monoclinic NaAsS<sub>2</sub> [C2/c] was studied in HSE06 hybrid DFT, where its calculated band gap equals 2.17 eV. Measurements on NaAsS2 (P21/c) find a band gap of 2.23 eV.

The (001) surface of Rh2Zn [I4/mmm] (10.9 Å film) was studied in v2-sregTM, where its density of states within about 0.2 eV of the Fermi level equals 1.721 states/eV per atom.